Simulation summary

Compound & Symmetry & Case & Functional & Remark & Result & observed \\
\hline
SnCdF6 & R-3, No. 148 & +3% biaxial strain in the (0001) plane & PBEsol+D3(BJ) & - & theoretical Eg^dir 3.720 eV & - \\
Al2ZnO4 spinel & Fd-3m, No. 227 & +1.5% biaxial strain in the (001) plane & GGA-PBE & - & V/N 9.9 Å3/atom & unstrained Al2ZnO4 (Fd-3m): volume 9.44 Å³/atom (diffraction) \\
CuPt2Fe & Pmmm, No. 47 & +2% uniaxial strain along [010] & GGA-PBE & - & electronic DOS in a window of about ±0.4 eV centered on the Fermi energy 0.675 states/eV per atom; highest spin magnetic moment among all atomic sites 3.176 μ_B & - \\
cubic perovskite MoPbO3 & - & - & GGA-PBEsol & - & K0 208 GPa & - \\
rock salt InAs & - & -0.8% uniaxial strain along [110] & LDA & - & electronic DOS in a window of about ±0.2 eV centered on the Fermi energy 0.560 states/eV per atom; ⟨vF⟩ 8.536 10⁵ m/s & - \\
TiHfO4 & I-4m2, No. 119 & - & CHGNet 0.3.0 (machine-learned potential) & - & V/N 13.0 Å3/atom & - \\
Pt3S2Se4 & C2/m & - & optB88-vdW & doubtful: it relaxed to a cell whose proportions differ from the given one's by over 8% & lowest Γ-point phonon frequency excluding acoustic modes (imaginary reported as negative) 88.46 cm-1 & - \\
Pb4Pt & P4/nbm, No. 125 & at 1.5 GPa & GGA-PBEsol & - & theoretical Eg 0.00 eV & Pb4Pt (P4/nbm) at ambient pressure: band gap 0 eV (a metal, no gap) \\